DFT results

Formula, Space group, System, Theory, Result, observed
L10 AuCu, P4/mmm, at 6 GPa, DFT (PBEsol), relative change in volume ΔV/V_0 -3.165 %, -
Li, Im-3m, -3% biaxial strain in the (001) plane, DFT (r2SCAN), volume per atom 20.9 Å^3/atom, "unstrained Li (Im-3m): volume 21.05 Å³/atom (20 K, diffraction)"